* TiPI (P3m1), at 1 GPa: HSE06 hybrid DFT calculated lowest direct bandgap 1.546 eV
* SnSe, two-dimensional crystal: DFT (PBE) calculated lowest direct bandgap 0.787 eV
* LiHS (Pmc21): HSE06@PBE calculated lowest direct bandgap 4.619 eV
* cubic HgF2 (Fm-3m, cubic): DFT (PBE) (remark: doubtful) calculated lowest direct bandgap 0.828 eV
* hexagonal LiBiO2 (P-6m2, hexagonal): HSE06@PBE calculated lowest direct bandgap 2.163 eV
* tetragonal Pb2ZrTiO6 (P4/mmm, tetragonal), at 7.5 GPa: HSE06 hybrid DFT calculated lowest direct bandgap 3.322 eV
* CdSb-type ZnAs, +2.4% uniaxial strain along [010], other dimensions held: DFT (PBE) (remark: doubtful: the k-points may have missed a band edge, or a crossing of bands) calculated lowest direct bandgap 0.466 eV
* SnGeSe4, two-dimensional crystal: LAK calculated lowest direct bandgap 0.917 eV
* rhombohedral GeSn5N8 (R-3m, rhombohedral): PBE0@PBE calculated lowest direct bandgap 2.024 eV
* InAlAs2 (R3m), at 8 GPa: GW (G₀W₀@PBEsol) calculated lowest direct bandgap 1.956 eV
* cubic Lu2Si2O7 (Fd-3m, cubic): r2SCAN meta-GGA calculated lowest direct bandgap 5.863 eV; vs experiment: Lu2Si2O7 (C2/m): optical gap = 7.15 eV (10 K, exciton peak in synchrotron VUV luminescence excitation)
* Mo4S5Se3 (Pm), Pm order with 25% unlike pairs: GW (G₀W₀@PBEsol) calculated lowest direct bandgap 1.516 eV
* trigonal Mg4SnSiO8 (P3m1, trigonal), +1.5% uniaxial strain along [0001], other dimensions held: HSE06@PBE calculated lowest direct bandgap 4.614 eV
* P2O5 (Fdd2): HSE06 hybrid DFT calculated lowest direct bandgap 7.391 eV
* YGe2SbTe5 (P3m1), +0.75% biaxial strain in the (0001) plane: HSE06@PBE calculated lowest direct bandgap 0.803 eV
* tetragonal WMoO6 (P4/mmm, tetragonal), at 3 GPa: r2SCAN meta-GGA calculated lowest direct bandgap 0.596 eV
* rhombohedral MnZnO3 (R32, rhombohedral), +3% biaxial strain in the (0001) plane, other dimensions held: r2SCAN meta-GGA calculated lowest direct bandgap 1.821 eV
* tetragonal Ruddlesden-Popper Sr3Hf2O7, -1.2% uniaxial strain along [110]: DFT (PBE) calculated lowest direct bandgap 3.918 eV
* wurtzite GaP: TASK calculated lowest direct bandgap 2.329 eV; vs experiment: GaP (wurtzite, P63mc): band gap = 2.13 eV (nanostructure, 4 K)
* monoclinic Bi3Se4Br (C2/m, monoclinic), +1.6% uniaxial strain along [010]: HSE06@PBE calculated lowest direct bandgap 1.457 eV
* orthorhombic WMoSTe3 (Pmc21, orthorhombic): DFT (PBE) calculated lowest direct bandgap 0.824 eV
* orthorhombic GeSiO4 (Cmmm, orthorhombic), +1% biaxial strain in the (100) plane: GW (G₀W₀@PBE) calculated lowest direct bandgap 5.196 eV
* tetragonal MgCd4O5 (I-4, tetragonal): HSE06@PBE calculated lowest direct bandgap 1.558 eV
* monoclinic CdHg2Te3 (C2, monoclinic): HSE06@PBE calculated lowest direct bandgap 1.399 eV
* monoclinic ScNbP2Br2 (Pm, monoclinic): HSE06 hybrid DFT calculated lowest direct bandgap 1.473 eV
* AuBr (P42/ncm), +2% uniaxial strain along [100]: HSE06@PBE calculated lowest direct bandgap 2.434 eV
* orthorhombic Mg2CdWO6 (Imm2, orthorhombic): LDA+U calculated lowest direct bandgap 1.747 eV
* monoclinic W3MoSe6Te2 (Pm, monoclinic), -0.8% biaxial strain in the (001) plane: PBE+D3(BJ) calculated lowest direct bandgap 0.896 eV
* BiSb3Se6, two-dimensional crystal: HSE06 hybrid DFT calculated lowest direct bandgap 1.857 eV
* Ca2SO (P4/mmm): HSE06@PBE calculated lowest direct bandgap 3.953 eV
* PbBrI, two-dimensional crystal: DFT (PBE) calculated lowest direct bandgap 2.988 eV
* rhombohedral Cd2SnGeO6 (R3, rhombohedral): revPBE calculated lowest direct bandgap 0.848 eV